Simulation summary

crystal & space group & functional & volume per atom [Å³/atom] & expt. \\
\hline
Li3Ca2ZnN3 & P-6m2 & DFT (r2SCAN) & 14.6 & - \\
Na2MnB2O5 & No. 41 & DFT-PBE & 13.8 & - \\
Ag3SbO4 & No. 13 & hybrid DFT (HSE06) & 14.1 & - \\
Ba2YbTaO6 & No. 225 & DFT (r2SCAN) & 14.8 & volume = 14.77 Å³/atom (diffraction) \\
KNa4BaSb3 & P4/mmm & r2SCAN+rVV10 & 30.6 & - \\
Na2IrF6 & No. 162 & DFT (r2SCAN) & 13.2 & - \\
Bi2O2(SeO3) & No. 36 & r2SCAN+rVV10 & 15.2 & Bi2O2(SeO3) (Aem2): volume = 15.91 Å³/atom (293 K, diffraction) \\
ferroelectric Sn2P2S6 & - & DFT (LDA) & 23.2 & volume = 22.86 Å³/atom (diffraction) \\
Sm2Ti2O5S2 & No. 139 & DFT (r2SCAN) & 15.3 & volume = 15.22 Å³/atom (diffraction) \\
UNi2Ge2 & I4/mmm & DFT (r2SCAN) & 16.1 & volume = 15.96 Å³/atom (diffraction) \\
BaZnMnN2 & No. 129 & DFT (r2SCAN) & 14.6 & - \\
Li5SbO5 & No. 12 & DFT-PBE & 10.0 & volume = 9.64 Å³/atom (diffraction) \\
AgSO4 & No. 15 & DFT (r2SCAN) & 13.9 & - \\
γ-TiFeH2 & No. 65 & DFT-PBE & 7.6 & TiFeH2 (P2/m): volume = 7.78 Å³/atom (diffraction) \\
Li10Tl2S7 & No. 160 & r2SCAN+rVV10 & 18.0 & - \\
SrCrF6 & No. 148 & DFT (r2SCAN) & 12.3 & SrCrF6 (R-3m): volume = 12.52 Å³/atom (diffraction) \\
CsLaTiO4 & No. 129 & hybrid DFT (HSE06) & 16.7 & - \\
BF3 & No. 92 & r2SCAN+D4 & 13.1 & BF3 (P-1): volume = 14.54 Å³/atom (diffraction) \\
K2Cu3InS4 & No. 21 & DFT-PBE & 21.4 & - \\
Cs4BeSeF4 & No. 156 & DFT (r2SCAN) & 27.0 & - \\
Ag2WS4 & No. 121 & HSEsol & 24.8 & - \\
NaIr(SO4)2 & No. 12 & DFT (r2SCAN) & 12.2 & - \\
Li3B2Cl9 & No. 2 & DFT (r2SCAN) & 23.3 & - \\
WTcCl7 & No. 12 & r2SCAN+U+rVV10 & 24.7 & - \\
Be2TiO4 & No. 148 & DFT (r2SCAN) & 9.8 & - \\
Gd2CdSb4 & P-4m2 & DFT (r2SCAN) & 28.5 & - \\
LiBeAsO3 & No. 2 & hybrid DFT (HSE06) & 12.5 & - \\
Li3Mg2OsO6 & No. 12 & DFT (r2SCAN) & 9.2 & - \\
Sc6Be16Si7 & No. 225 & DFT (r2SCAN) & 12.0 & - \\
V7Ga & Pm-3 & DFT-PBE & 13.6 & - \\
KNi2O4 & No. 166 & DFT (r2SCAN) & 12.5 & - \\
SrPa2O6 & Fddd & DFT (r2SCAN) & 13.7 & - \\